First-principles data

Ag3IBr2 [Immm, orthorhombic] was studied in r²SCAN, where its computed bandgap equals 1.34 eV. Measurements on TlInS2 (layered, C2/c) find a band gap of 2.28 eV (fundamental absorption edge). TlSe-type TlInS2 [I4/mcm] was studied in HSE, where its computed bandgap equals 1.40 eV. Within HSE06 with spin-orbit coupling, RhTaO4 [Cmmm, orthorhombic] is found to have a computed bandgap of 1.27 eV. As measured, ThNCl (P4/nmm) has a band gap of 3.79 eV (UV-vis diffuse reflectance). ThNCl [P4/nmm, tetragonal] was studied in HSE, where its computed bandgap equals 3.54 eV. YBiO4 [I41/amd, tetragonal] was studied in HSE, where its computed bandgap equals 2.55 eV. CsAsO3 [R-3] was studied in vdW-DF3-opt2, where its computed bandgap equals 2.64 eV. NaZnAlF6 [Imma, orthorhombic] was studied in r²SCAN, where its computed bandgap equals 5.72 eV. Within HSE, Li2PbZnO4 [I-42m, tetragonal] is found to have a computed bandgap of 2.25 eV.